Ca5Se4S (Immm) by r2SCAN meta-GGA => V/N 25.5 A^3/atom
zinc-blende indium arsenide by r2SCAN meta-GGA => V/N 28.5 A^3/atom; vs expt.: volume = 27.79 Å³/atom (diffraction)
Ba2InSbS5 (Pnma, no. 62) by r2SCAN+rVV10 => V/N 27.9 A^3/atom
quadruple perovskite NdCu3Fe4O12 by r2SCAN+U => V/N 10.2 A^3/atom; vs expt.: volume = 10.06 Å³/atom (100 K, diffraction)
Ca4CdO5 (C2/m, no. 12) by r2SCAN meta-GGA => V/N 13.6 A^3/atom
VO(OH)2 (vanadyl hydroxide) (C2/c, no. 15) by r2SCAN+U+rVV10 => V/N 8.3 A^3/atom
hemimorphite (Zn4Si2O7(OH)2·H2O) by r2SCAN meta-GGA => V/N 11.5 A^3/atom; vs expt.: volume = 11.46 Å³/atom (70 K, diffraction)
Cr8Rh (I4/mmm, no. 139) by r2SCAN meta-GGA => V/N 13.2 A^3/atom
Na4BaAs2 (R-3m, no. 166) by r2SCAN+rVV10 => V/N 26.6 A^3/atom
SrCo2GeN (Cmcm, no. 63) by r2SCAN meta-GGA => V/N 14.7 A^3/atom
ZnGeAsP (I212121, no. 24) by r2SCAN meta-GGA => V/N 21.2 A^3/atom
SnNb2O6 (C2/c) by r2SCAN meta-GGA => V/N 13.0 A^3/atom; vs expt.: volume = 12.87 Å³/atom (diffraction)